Li5TaO5 (C2/m), +1.6% uniaxial strain along [100], other dimensions held by HSE → calculated minimum direct band gap 5.365 eV
Ba₂Ni₂VF₁₂ (#2) by PBE+U → calculated E_CBM − E_VBM over the mesh k-points only (may exceed the true E_g, taken as 0 if below 0.1 eV) 2.16 eV
SrHfTe6, sheet by GGA-PBEsol (remark: doubtful) → work function Φ 4.28 eV
HfS2, sheet, -2% uniaxial strain along a shortest lattice vector by RPBE → energy relative to the unstrained structure 4.320 meV per atom, uniaxial stress (tension positive) -1.599 N/m
ordered Sc₀.₅In₀.₅N (#15) by PET-MAD-S 1.6 (machine-learned potential) → K_0 193 GPa
NaLaSn₂O₆ (#38) by GGA-PBE → CBM effective mass 0.18 mₑ
ordered Mg₀.₂₅Zn₀.₇₅O (#156) by r²SCAN → calculated band-gap energy 1.70 eV; vs measured: Mg0.25Zn0.75O (alloy, P63mc): band gap 3.83 eV (film, optical absorption)
SnSiO4 (F-43m) by HSE → calculated minimum direct band gap 4.854 eV
ordered Sn₀.₂₅Ge₀.₇₅ (#164), (0001) biaxial strain, ε = +4.5% by GGA-PBEsol (remark: without LO-TO splitting) → highest Γ-point phonon frequency 253 cm⁻¹
Ga3Sb2As (P3m1), -0.75% biaxial strain in the (0001) plane by MACE-MPA-0 (machine-learned potential) → V/N 27.5 A^3/atom
CdAs (Pbca) by r²SCAN → V/N 24.0 A^3/atom
MgSn₃Cd₂O₆ (#99), pressurized to 3 GPa by PBE+D3(BJ) (remark: doubtful: the gap is so narrow that the bands may be inverted) → CBM effective mass 1.26 mₑ